DFT results

1. L10 PtMn, +2.25% strain along the [100] axis, no transverse cell relaxation: r2SCAN (remark: doubtful: the run may have ended in a false, metastable or unconverged electronic or spin state) electronic density of states near the Fermi level (within about 0.4 eV) 0.356 states/eV per atom, largest atomic spin magnetic moment 3.941 μ_B [lab value: unstrained PtMn (P4/mmm): ordered moment = 4.3 μB (powder, for Mn, 295 K, neutron diffraction)]
2. Ir3Fe [Cmcm, no. 63], (001) plane strained biaxially by +1%: PBEsol electronic density of states near the Fermi level (within about 0.4 eV) 1.072 states/eV per atom, largest atomic spin magnetic moment 2.372 μ_B, strain energy per atom 4.501 meV/atom, average in-plane stress (tensile positive) 5.525 GPa
3. Ti4CoNiAl5 [Pm], -3% biaxial strain in the (010) plane: TM electronic density of states near the Fermi level (within about 0.4 eV) 0.583 states/eV per atom
4. LaY3Ag4O4 [I4mm, no. 107], +2% biaxial strain parallel to (100), zero out-of-plane strain: optPBE-vdW electronic density of states near the Fermi level (within about 0.4 eV) 0.244 states/eV per atom
5. CoMoSe4 [P2/c, no. 13]: BEEF-vdW electronic density of states near the Fermi level (within about 0.4 eV) 0.632 states/eV per atom
6. YScZnIn [P4_2/mmc, no. 131]: r²SCAN+SOC electronic density of states near the Fermi level (within about 0.4 eV) 0.628 states/eV per atom
7. Hg8S3Se4Te [P4/mmm, no. 123]: PBEsol (remark: doubtful) electronic density of states near the Fermi level (within about 0.4 eV) 0.399 states/eV per atom
8. W2Cu5Pt7Au2 [I-42m, no. 121]: MS1 electronic density of states near the Fermi level (within about 0.4 eV) 0.627 states/eV per atom